Simulation summary

crystal	space group	case	method	remark	result	lab value
In2Al4PSb5	Cm	-	HSE06 hybrid DFT	-	lattice constant a 22.67 Å; lattice constant b 4.375 Å; lattice constant c 7.583 Å; density 4.579 g/cm³; mean distance to the nearest neighbour 2.599 Å; β of the conventional cell 109.5 °	-
SnGeSi4C4	Cm	at 12 gigapascals	r2SCAN meta-GGA	-	lattice constant a 17.02 Å; lattice constant b 3.185 Å; lattice constant c 4.690 Å; density 4.765 g/cm³; mean distance to the nearest neighbour 1.924 Å; shortest distance from Si to its first shell of neighbours 1.826 Å	-
HfNbTaTiC4	P-1	-1.6% (100) biaxial strain	r2SCAN meta-GGA	-	lattice constant a 5.520 Å; lattice constant b 6.232 Å; lattice constant c 6.232 Å; density 10.37 g/cm³; mean distance to the nearest neighbour 2.203 Å; shortest distance from Hf to its first shell of neighbours 2.252 Å	-
Ba3Sr5Mg	Imm2	-	r2SCAN meta-GGA	-	lattice constant a 5.058 Å; lattice constant b 13.79 Å; lattice constant c 13.86 Å; density 3.003 g/cm³; mean distance to the nearest neighbour 4.003 Å; shortest distance from Mg to its first shell of neighbours 3.915 Å	-
Mg2Hg2SSe3	R3m	-1.5% uniaxial deformation along [1-100]	HSE06 hybrid DFT	-	lattice constant a 4.206 Å; lattice constant c 41.57 Å; density 5.561 g/cm³; mean distance to the nearest neighbour 2.562 Å; shortest distance from Se to its first shell of neighbours 2.570 Å; longest distance from Se to its first shell of neighbours 2.667 Å	-
NiAu2	I4/mmm	-	r2SCAN meta-GGA	doubtful: two programs disagree under PBEsol	lattice constant a 2.901 Å; lattice constant c 10.82 Å	-
calcium vanadium oxide Ca3V2O8	C2/m	-1.5% uniaxial deformation along [010]	r2SCAN meta-GGA	-	lattice constant a 9.852 Å; lattice constant b 5.424 Å; lattice constant c 6.909 Å; density 3.465 g/cm³; mean distance to the nearest neighbour 1.845 Å; shortest distance from V to its first shell of neighbours 1.686 Å	unstrained Ca3V2O8 (II, trigonal, R3c): density 3.172 g/cm³
magnesium hafnium oxide MgHfO3	P4mm	-	r2SCAN meta-GGA	-	lattice constant a 3.962 Å; lattice constant c 4.308 Å; density 6.158 g/cm³; mean distance to the nearest neighbour 2.007 Å	-
Hf3B2N	P-3m1	+1.2% uniaxial deformation along [0001]	r2SCAN meta-GGA	-	lattice constant a 3.303 Å; lattice constant c 8.376 Å; density 11.98 g/cm³; mean distance to the nearest neighbour 2.353 Å; shortest distance from B to its first shell of neighbours 2.380 Å; longest distance from B to its first shell of neighbours 2.384 Å	-
Ba2Si3O8	P21	-	r2SCAN meta-GGA	-	lattice constant a 12.47 Å; lattice constant b 4.693 Å; lattice constant c 13.99 Å; density 3.958 g/cm³; mean distance to the nearest neighbour 1.774 Å; β of the conventional cell 93.49 °	Ba2Si3O8 (phase not stated): density 3.93 g/cm³ (given as specific gravity)
CBr2Se4	Pna21	at 1 gigapascals	r2SCAN+D3(BJ)	-	lattice constant a 20.56 Å; lattice constant b 4.020 Å; lattice constant c 8.577 Å; density 4.569 g/cm³; mean distance to the nearest neighbour 2.123 Å; shortest distance from C to its first shell of neighbours 1.833 Å	CBr2Se4 (Pna21): a = 21.169, b = 4.176, c = 8.496 Å (diffraction, on the paper's own axes)
Hf2MnNi3 intermetallic	R-3m	ferromagnetic alignment	DFT (PBEsol)	-	lattice constant a 4.867 Å; lattice constant c 11.88 Å; density 12.02 g/cm³; mean distance to the nearest neighbour 2.560 Å	-
CuAg3Zn2Si2S8	P1	+1% uniaxial deformation along [010]	r2SCAN meta-GGA	-	lattice constant a 6.343 Å; lattice constant b 6.911 Å; lattice constant c 7.324 Å; density 4.296 g/cm³; mean distance to the nearest neighbour 2.238 Å; shortest distance from S to its first shell of neighbours 2.111 Å	-
Ir3Fe3Ni	Cmcm	-	r2SCAN meta-GGA	doubtful	lattice constant a 3.859 Å; lattice constant b 23.97 Å; lattice constant c 3.880 Å; density 14.86 g/cm³; mean distance to the nearest neighbour 2.527 Å	-
FePd2Au intermetallic	R-3m	-	DFT (PBEsol)	-	lattice constant a 2.757 Å; lattice constant c 26.56 Å; density 13.27 g/cm³; mean distance to the nearest neighbour 2.631 Å	-
ZrNb2Mn intermetallic	P4/mmm	+3% uniaxial deformation along [110]	r2SCAN meta-GGA	-	lattice constant a 3.101 Å; lattice constant c 7.247 Å; density 7.922 g/cm³; mean distance to the nearest neighbour 2.708 Å; shortest distance from Nb to its first shell of neighbours 2.603 Å; longest distance from Nb to its first shell of neighbours 3.101 Å	-
Co3AsO8	R-3m	at 20 gigapascals	r2SCAN meta-GGA	-	lattice constant a 5.290 Å; lattice constant c 13.37 Å; density 5.838 g/cm³; mean distance to the nearest neighbour 1.822 Å	-
AuCu2GeTe4	I-42m	-	r2SCAN meta-GGA	-	lattice constant a 6.059 Å; lattice constant c 11.94 Å; density 6.870 g/cm³; mean distance to the nearest neighbour 2.582 Å; shortest distance from Te to its first shell of neighbours 2.551 Å; longest distance from Te to its first shell of neighbours 2.703 Å	-
sodium lanthanum zirconium oxide NaLaZr2O6	R3	-1.5% uniaxial deformation along [1-100]	HSE06 hybrid DFT	-	lattice constant a 5.678 Å; lattice constant c 14.32 Å; density 5.433 g/cm³; mean distance to the nearest neighbour 2.124 Å; shortest distance from Zr to its first shell of neighbours 2.038 Å; longest distance from Zr to its first shell of neighbours 2.158 Å	-
YGeTaO6	P312	-1% (0001) biaxial strain	r2SCAN meta-GGA	-	lattice constant a 5.053 Å; lattice constant c 4.917 Å; density 6.698 g/cm³; mean distance to the nearest neighbour 1.951 Å; shortest distance from O to its first shell of neighbours 1.897 Å; longest distance from O to its first shell of neighbours 1.983 Å	-
yttrium cobalt silicide YCo3Si2	Imma	-	DFT (PBE)	-	lattice constant a 6.879 Å; lattice constant b 9.052 Å; lattice constant c 5.239 Å	-
cobalt platinum nickel silicide CoPt3Ni2Si3	Imm2	-	r2SCAN meta-GGA	-	lattice constant a 2.872 Å; lattice constant b 4.259 Å; lattice constant c 19.69 Å; density 11.66 g/cm³; mean distance to the nearest neighbour 2.341 Å; shortest distance from Ni to its first shell of neighbours 2.236 Å	-
Ge13SiC2	Cm	-3% uniaxial deformation along [001]	r2SCAN meta-GGA	-	lattice constant a 25.75 Å; lattice constant b 3.844 Å; lattice constant c 6.396 Å; density 5.388 g/cm³; mean distance to the nearest neighbour 2.223 Å; shortest distance from Si to its first shell of neighbours 2.313 Å	-
In5AlAs2P4	P1	-	HSE06 hybrid DFT	-	lattice constant a 7.195 Å; lattice constant b 7.196 Å; lattice constant c 7.994 Å; density 4.736 g/cm³; mean distance to the nearest neighbour 2.489 Å; shortest distance from As to its first shell of neighbours 2.470 Å	-
Ni2AgCu3Al2 intermetallic	R3m	-	r2SCAN meta-GGA	-	lattice constant a 4.113 Å; lattice constant c 20.38 Å; density 7.841 g/cm³; mean distance to the nearest neighbour 2.455 Å	-
ScH3	R-3c	at 10 GPa	r2SCAN meta-GGA	-	lattice constant a 4.005 Å; lattice constant c 15.02 Å; density 2.292 g/cm³; mean distance to the nearest neighbour 1.893 Å	-
Ni4Cu3In3 intermetallic	P2/m	-	r2SCAN meta-GGA	-	lattice constant a 5.059 Å; lattice constant b 4.014 Å; lattice constant c 7.428 Å; density 8.525 g/cm³; mean distance to the nearest neighbour 2.470 Å; β of the conventional cell 96.14 °	-
cadmium mercury oxide Cd5HgO6	C2/m	+1.6% (001) biaxial strain	r2SCAN meta-GGA	-	lattice constant a 5.921 Å; lattice constant b 10.23 Å; lattice constant c 5.745 Å; density 8.739 g/cm³; mean distance to the nearest neighbour 2.351 Å; shortest distance from Cd to its first shell of neighbours 2.317 Å	-
sodium barium vanadium fluoride NaBaVF6	P312	-	HSE06 hybrid DFT	-	lattice constant a 5.638 Å; lattice constant c 5.419 Å; density 3.621 g/cm³; mean distance to the nearest neighbour 2.061 Å; shortest distance from F to its first shell of neighbours 1.950 Å; longest distance from F to its first shell of neighbours 1.950 Å	-
LaPdInGa2	Imm2	+3% biaxial strain in the (100) plane	r2SCAN meta-GGA	-	lattice constant a 4.264 Å; lattice constant b 4.621 Å; lattice constant c 11.36 Å; density 7.415 g/cm³; mean distance to the nearest neighbour 2.695 Å; shortest distance from In to its first shell of neighbours 2.687 Å	-
V6Ru7 intermetallic	R-3m	-0.75% uniaxial deformation along [0001]	r2SCAN meta-GGA	-	lattice constant a 4.776 Å; lattice constant c 26.44 Å; density 9.664 g/cm³; mean distance to the nearest neighbour 2.491 Å; shortest distance from Ru to its first shell of neighbours 2.374 Å; longest distance from Ru to its first shell of neighbours 3.005 Å	-
B2 TiPt	-	-	r2SCAN meta-GGA	-	lattice constant a 3.164 Å; density 12.74 g/cm³; mean distance to the nearest neighbour 2.740 Å	a = 3.192 Å (B2)